## delafossite YCuO2 [R-3m], -1% biaxial strain in the (11-20) plane
HSE06 results
V/N: 15.1 Å3/atom

## PbZrO3 [R-3, No. 148]
mBEEF results
remark: doubtful: it relaxed to a cell whose proportions differ from the given one's by over 8%
V/N: 18.2 Å3/atom
experiment: PbZrO3 (Pbam): volume 14.27 Å³/atom (100 K, diffraction)

## ordered Cd0.6Zn0.4Te [R3m, No. 160], +1.5% [11-20] uniaxial strain
Stillinger-Weber (force field) results
V/N: 31.8 Å3/atom

## Cs2TiBr5I [I4mm, No. 107], -0.5% (110) biaxial strain
PBEsol results
V/N: 34.6 Å3/atom

## MgAgBi [P4/nmm, No. 129]
r²SCAN results
V/N: 23.6 Å3/atom

## Hf5FeS6 [P-31m]
HSE06 results
remark: not the ground state
V/N: 16.7 Å3/atom

## TiTaCo2Si2 [Amm2], -1.2% biaxial strain in the (010) plane
PBEsol results
V/N: 12.8 Å3/atom

## HfIrCu [Cmcm, No. 63]
HSE06 results
V/N: 16.2 Å3/atom

## Ge2SnS4 [C2/m]
MS1 results
V/N: 22.8 Å3/atom

## Ga2AlP2As [I-4m2, No. 119], -2.25% (001) biaxial strain
GFN1-xTB (tight binding) results
V/N: 21.9 Å3/atom

## Pt2AgB [R3m]
PBEsol results
V/N: 14.0 Å3/atom

## TiWPtAl3 [Amm2, No. 38]
r²SCAN results
V/N: 15.0 Å3/atom